CsTi2Cl7 [P2/c]
functional: r2SCAN+U+rVV10
volume: 25.9 Å³ per atom
experiment: volume 26.16 Å³/atom (diffraction)

Li2Pb2CuB4O10 [C2/c, monoclinic]
functional: a study of an altermagnet's splitting in HSE06 (with r2SCAN's k-mesh correction)
remark: from a coarse k-mesh
mean altermagnetic splitting in HSE06: 0.032 eV

manganese oxide Mn5O8 [C2/m, monoclinic], double counting: following, kelvin: 600
functional: PBEsol+DMFT at 600 K
magnetic ions' share of the states at the poorer edge of that gap: 56 %

CaNb3O6 [Immm]
functional: DFT-r2SCAN
volume: 12.2 Å³ per atom

Co3Ni intermetallic [Pm-3m, cubic], double counting: fixed, kelvin: 600
functional: PBEsol+DMFT at 600 K with a fixed double counting
magnetic ions' share of the states at the poorer edge of the gap by DMFT, taken as 0 if there is no gap or a wide band sets it: 0.0 %
mean lasting moment of the Co atoms by DMFT: 0.9 μB

RhIrPt [I4mm]
functional: DFT-r2SCAN
formation energy: -0.02 eV per atom

NH4PCl4 [P2_1, monoclinic]
functional: r2SCAN+D4
formation energy: -0.73 eV per atom

lithium gallium silicide Li7GaSi2 [R-3m, rhombohedral]
functional: the RPA on formation and cohesion (on PBEsol's orbitals)
cohesive energy by the RPA: 2.45 eV per atom
formation energy by the RPA: -0.29 eV per atom

potassium copper hafnium sulfide K2Cu2HfS4 [C222, orthorhombic]
functional: DFT-HSE06
computed least direct gap: 3.54 eV

Ta2CSe2 [R-3m, rhombohedral]
functional: r2SCAN+rVV10
formation energy: -0.92 eV per atom

Na3AsF6 [C2/m]
functional: DFT-HSE06
computed band gap: 6.56 eV

NaGdSiS4 [P212121]
functional: DFT-r2SCAN
computed band gap: 3.03 eV

zirconium niobium ruthenium arsenide ZrNbRu2As2 [P-4m2, tetragonal]
functional: DFT-PBEsol
density: 8.36 g/cm³
states at Fermi level: 0.85 per eV per atom

LiLuGeO4 [Imma, orthorhombic]
functional: DFT-r2SCAN
density: 6.65 g/cm³
cohesive energy: 5.64 eV/atom

AgCr2Se3Cl [Ima2, orthorhombic]
functional: r2SCAN fit to orders
magnon bandwidth by the fit to orders: 109 meV
Curie-Weiss temperature by the fit to orders: 420 K
spin-wave stiffness by the fit to orders: 139 meV Å²

quartz-type BeF2 [P3_121, trigonal]
functional: DFT-PBE
computed least direct gap: 8.43 eV

cesium fluoride CsF [P6_3/mmc, hexagonal]
functional: r2SCANh
formation energy: -2.86 eV per atom
experiment: CsF (Fm-3m): formation enthalpy -545.1 kJ/mol (298 K, thermochemical tables)

radium barium telluride RaBaTe2 [P4/mmm, tetragonal]
functional: HSEsol
volume: 37.6 Å³ per atom

Si2OF6 [R-3, rhombohedral]
functional: DFT-HSE06
computed band gap: 9.43 eV

cesium vanadium chloride CsVCl6 [R-3m, rhombohedral]
functional: r2SCAN+rVV10
volume: 28.6 Å³ per atom

Li10Ti2Ag7 [I4/mmm]
functional: DFT-r2SCAN
magnetic moment: 0.00 μB per atom

TaNSe [P2_13, cubic]
functional: DD-r2SCANH with spin-orbit coupling
computed band gap: 1.74 eV

potassium samarium sulfide KSmS2 [R-3m, rhombohedral]
functional: DFT-HSE06
remark: 4f levels left out
computed band gap: 3.07 eV

RaAg2SiSe4 [I222]
functional: r2SCAN+rVV10
magnetic moment: 0.00 μB per atom